Calculated properties

Q: What does GGA-PBEsol give for Ni (Fm-3m)?
A: The elastic stiffness constant C<sub>12</sub> is 182.9 GPa, the elastic stiffness constant C<sub>44</sub> is 145.4 GPa, the highest spin magnetic moment among all atomic sites is 0.588 μ_B, the polycrystalline Poisson's ratio ν (Hill average) is 0.298, the v<sub>L</sub> (polycrystal) is 6.261 km s⁻¹ and the isotropic aggregate V<sub>S</sub> is 3.360 km s⁻¹.
As measured, it has a C12 of 147.3 GPa (fcc), a C44 of 124.2 GPa (fcc), an ordered moment of 0.62 μB (for Ni, neutron scattering), a Poisson's ratio of 0.31 (polycrystal, 295 K), a longitudinal speed of sound of 5630 m/s (from measured elastic properties) and a transverse speed of sound of 3000 m/s (298 K).

Q: What does GGA-PBE give for face-centered cubic cobalt?
A: The elastic stiffness constant C<sub>12</sub> is 165.3 GPa, the elastic stiffness constant C<sub>44</sub> is 142.6 GPa, the highest spin magnetic moment among all atomic sites is 1.757 μ_B, the polycrystalline Poisson's ratio ν (Hill average) is 0.287, the v<sub>L</sub> (polycrystal) is 6.195 km s⁻¹ and the isotropic aggregate V<sub>S</sub> is 3.385 km s⁻¹.
Experimentally, Co (Fm-3m) has a C12 of 160 GPa (298 K), a C44 of 92 GPa (298 K) and a Poisson's ratio of 0.337 (β (fcc), 298 K). Experimentally, Co (P63/mmc) has a transverse speed of sound of 3.1 km/s (293 K). Experimentally, Co (cubic close-packed (fcc), nanocrystalline, Fm-3m) has an ordered moment of 1.8 μB (film, 21.6 nm, for Co, 300 K, SQUID magnetometry). Experimentally, Co (hcp, P63/mmc) has a longitudinal speed of sound of 5730 m/s (293 K).